Computed values

crystal & space group & case & method & remark & result & lab value \\
\hline
In1 P1 & P4_2/mnm, no. 136 & - & r2SCAN meta-GGA & - & isotropic shear modulus μ (Hill approximation) 23.69 GPa; polycrystalline Young's modulus (Hill) 63.14 GPa; relative energy vs. the sphalerite-type polymorph 71.97 meV per atom; Poisson's ratio (Voigt–Reuss–Hill average) 0.333; empirical-model Hv 3.577 GPa & In1 P1 (F-43m): shear modulus 34.3 GPa (isotropic average of measured elastic constants), Young's modulus 89 GPa, microindentation hardness 4.1 GPa; In1 P1 (zincblende, F-43m): Poisson's ratio 0.369 (single crystal, 300 K, stress and transverse strain within {111} plane, from measured elastic constants, ultrasonic wave velocities) \\
Cd2 Pb1 S2 Se1 & Cmc2_1, no. 36 & - & PET-MAD-S 1.6 (machine-learned potential) & - & heat of formation -0.70 eV atom⁻¹ & - \\
O3 Sn2 & C2/m, no. 12 & biaxially strained by +2% in the (001) plane & r2SCAN+D3(BJ) & - & maximum distance from O to its first-shell neighbors 2.117 Å; relative change in the (001) interplanar spacing -0.669 % & - \\
Mg2 S2 Sc2 Se3 & P-3m1, no. 164 & - & rVV10 & - & heat of formation -1.45 eV atom⁻¹ & - \\
GaAl2P2As & P3m1 & at 2 GPa & r2SCAN meta-GGA & - & relative volume variation -2.246 % & - \\
PrFe2 & Fd-3m & - & DFT-LDA & doubtful & net spin moment 0.25 μB/atom & - \\
Al2 As7 Ga3 In2 & R3m, no. 160 & - & HISS & - & calculated E_g (direct) 1.171 eV & - \\
O4 Pd1 Se1 & C2/c, no. 15 & uniaxial strain ε = +1.2% along [100] & DFT (PBEsol) & without LO-TO splitting & highest Γ-point phonon frequency 802 cm-1 & - \\
Hf2 N4 Nb1 Zr1 & Pmmm, no. 47 & - & vdW-DF-cx & doubtful: it includes the strain energy of another functional's geometry & heat of formation -1.99 eV atom⁻¹ & - \\
Ti6N & P-31m & +1% biaxial strain in the (0001) plane & MS-PBEl & - & mean density of states in a window of roughly ±0.2 eV centred on E_F 0.747 states/eV per atom; elastic strain energy 2.631 meV per atom; average in-plane stress (σ_xx + σ_yy)/2 (tensile > 0) 2.821 GPa & - \\
Al1 Mo3 Pd1 Ti3 & R3, no. 146 & - & DFT (PBEsol) & without LO-TO splitting & highest Γ-point phonon frequency 333 cm-1 & - \\
Au7 Mn1 & I4/mmm, no. 139 & - & r2SCAN meta-GGA & - & net spin moment 0.00 μB/atom & - \\
Hg1 Pb1 S2 & Cm, no. 8 & - & BEEF-vdW & - & heat of formation -0.25 eV atom⁻¹ & - \\
ordered Ti0.5Zr0.5B & Amm2, no. 38 & - & r2SCAN meta-GGA & - & total EPC strength λ 0.430; electronic mean free path ℓ at 300 K 4.251 nm & - \\
B2Cl3I3 & P-6 & at 1.5 GPa & DD-PBE0 & - & calculated E_gap 4.55 eV & - \\
AlB2P2As & I-4m2 & - & DFT (PBEsol) & - & directionally averaged hole effective mass (harmonic mean) 0.279 m₀; isotropic shear modulus μ (Hill approximation) 88.40 GPa; polycrystalline Young's modulus (Hill) 214.2 GPa; elastic stiffness coefficient c11 254.2 GPa; elastic stiffness coefficient c12 31.65 GPa & - \\
As1 Bi1 Mg2 Na2 & P4mm, no. 99 & - & DFT (PBEsol) & - & unit-cell parameter a 4.532 Å; unit cell dimension c 7.476 Å; crystallographic density D_x 4.094 g/cm^3; average distance from each atom to its closest neighbor 2.883 Å & - \\
Na3HF2 & Immm & +1.6% uniaxial strain along [001] & r2SCAN meta-GGA & without LO-TO splitting & highest Γ-point phonon frequency 848 cm-1 & - \\
CdI2-type VTe2 & - & under +2.25% shear between [1-100] and [11-20] & PBEsol+DMFT & - & calculated E_gap 0.00 eV & - \\
Al1 In1 Se2 Te1 & Cm, no. 8 & biaxially strained by +0.8% in the (001) plane & HSE06+D3(BJ) & - & elastic strain energy 1.218 meV per atom; average in-plane stress (σ_xx + σ_yy)/2 (tensile > 0) 0.999 GPa & - \\
Pt1 Rh4 & I4/m, no. 87 & - & v2-sregTM & - & mean density of states in a window of roughly ±0.2 eV centred on E_F 1.440 states/eV per atom & - \\
Sr2Ca2Ru4SiGe3 & I4mm & - & PET-OMAD-S (machine-learned potential) & - & isotropic shear modulus μ (Hill approximation) 36.89 GPa; polycrystalline Young's modulus (Hill) 90.02 GPa; highest Γ-point phonon frequency of the simulation cell 373.1 cm-1; enthalpy of mixing ΔH_mix from the P4mm end members SrCaRu2Ge2 and SrCaRu2Si2 -4.647 meV per atom; Poisson's ratio (Voigt–Reuss–Hill average) 0.220; longitudinal sound velocity v_l (polycrystalline) 4.162 km s⁻¹ & - \\
Ba2 H2 Se1 & I4/mmm, no. 139 & - & WC & without LO-TO splitting & highest Γ-point phonon frequency 859 cm-1 & - \\
alpha-SnS & Pnma & +2% biaxial strain in the (100) plane & r2SCAN meta-GGA & without LO-TO splitting & highest Γ-point phonon frequency 298 cm-1 & - \\